CaPdAl₆ in P4/mmm was studied in HSE06, where its N(E) within ~0.2 eV of EF equals 0.257 states/eV per atom, its Hill-averaged shear modulus GH equals 38.81 GPa, its Hill Young's modulus EH equals 100.2 GPa, its elastic stiffness coefficient c11 equals 139.6 GPa, its elastic stiffness coefficient c12 equals 21.88 GPa and its elastic stiffness coefficient c13 equals 72.61 GPa.
Within HISS, Sc2B in P-3m1 (on the lattice of Sc2C) is found to have a N(E) within ~0.2 eV of EF of 0.810 states/eV per atom and a ⟨vF⟩ of 3.486 10⁵ m/s.
Within BLYP, Ti₂Nb₂CN₃ in P4mm is found to have a N(E) within ~0.2 eV of EF of 0.434 states/eV per atom.
Mg₂HfRh₄In in P4/mmm was studied in LAK (remark: doubtful: the average over energy may be far from the value at the Fermi level itself, and can even change the other way), where its N(E) within ~0.2 eV of EF equals 0.206 states/eV per atom.
Within r2SCAN+rVV10+SOC, AuAg₂Zn in I4/mmm (in the AuCu₂Zn lattice) is found to have a N(E) within ~0.2 eV of EF of 0.235 states/eV per atom and a ⟨vF⟩ of 13.59 10⁵ m/s.
Within PBEsol, RhPd₂Sn in P4/mmm (in the RhNi₂Sn lattice) is found to have a N(E) within ~0.2 eV of EF of 0.785 states/eV per atom and a ⟨vF⟩ of 3.309 10⁵ m/s.
Within HSE06, Ti₂N in Pmmn (in the Mo₂N lattice) is found to have a N(E) within ~0.2 eV of EF of 0.630 states/eV per atom.
NiPt₅Fe₂ in I4/mmm was studied in HISS, where its N(E) within ~0.2 eV of EF equals 0.287 states/eV per atom, its spin polarisation near the Fermi level equals -11.06 % and its max. atomic spin moment ms equals 3.618 μB.
fcc Ag (under uniaxial strain of +2% in the [110] direction, other dimensions fixed) was studied in TPSS, where its N(E) within ~0.2 eV of EF equals 0.271 states/eV per atom, its ⟨vF⟩ equals 14.02 10⁵ m/s, its direction-averaged Drude plasma frequency equals 9.033 eV and its direction-averaged ρλ equals 8.633 10⁻¹⁶ Ω m². As measured, unstrained Ag (Fm-3m) has a plasma energy of 9.2 eV (Drude fit with constant interband permittivity).
Within PBEsol, Heusler ScCo₂Sn (at 5 gigapascals) is found to have a N(E) within ~0.2 eV of EF of 0.383 states/eV per atom, a ⟨vF⟩ of 4.012 10⁵ m/s, a spin polarisation near the Fermi level of 74.76 % and a max. atomic spin moment ms of 0.612 μB. In experiments on ScCo2Sn (Fm-3m) at ambient pressure, the ordered moment is 0.55 μB (for Co, magnetization at 5 K).
ZrAgInAl in Pmmm was studied in PBEsol, where its N(E) within ~0.2 eV of EF equals 0.365 states/eV per atom, its ⟨vF⟩ equals 5.839 10⁵ m/s, its Hill-averaged shear modulus GH equals 57.37 GPa, its Hill Young's modulus EH equals 146.3 GPa, its direction-averaged Drude plasma frequency equals 4.501 eV and its direction-averaged ρλ equals 17.03 10⁻¹⁶ Ω m².
Within r2SCAN+SOC, MoFe2InN in P4/mmm is found to have a N(E) within ~0.2 eV of EF of 0.529 states/eV per atom, a max. atomic spin moment ms of 2.388 μB and a maximum absolute site-resolved orbital moment m_orb of 0.056 μB.
VMoC₂ in R3m (in the TiMoC₂ lattice) was studied in HSE12s, where its N(E) within ~0.2 eV of EF equals 0.423 states/eV per atom and its ⟨vF⟩ equals 4.234 10⁵ m/s.
NiAgIn₄ in P4/mmm was studied in r2SCAN, where its N(E) within ~0.2 eV of EF equals 0.343 states/eV per atom.
Mg3Pt3Ge in R-3m (on the lattice of Mg3Rh3Ge) was studied in optB86b-vdW, where its N(E) within ~0.2 eV of EF equals 0.391 states/eV per atom.
Within PBEsol, FeCoNi2 in P4/mmm (+2% biaxial strain in the (001) plane) is found to have a N(E) within ~0.2 eV of EF of 0.826 states/eV per atom, a ⟨vF⟩ of 3.101 10⁵ m/s, a spin polarisation near the Fermi level of -61.49 %, a max. atomic spin moment ms of 2.757 μB, a strain energy of 8.486 meV/atom and a mean in-plane stress (negative in compression) of 5.790 GPa.